Simulation summary

rutile titanium dioxide, point defect Pt_Ti, 1 in 8 / optB86b-vdW / calculated largest eigenvalue gap in the neighborhood of the Fermi level: 0.969 eV / calculated HOMO-LUMO gap: 0.969 eV; vs experimental value: undoped TiO2 (rutile, P42/mnm): band gap = 3.05 eV (approximate)
ZrSSe in Pmn21 / HSE06+D3(BJ) / calculated largest eigenvalue gap in the neighborhood of the Fermi level: 1.082 eV / calculated HOMO-LUMO gap: 1.082 eV; vs experimental value: ZrSSe (alloy, P-3m1): band gap = 1.32 eV (optical absorption)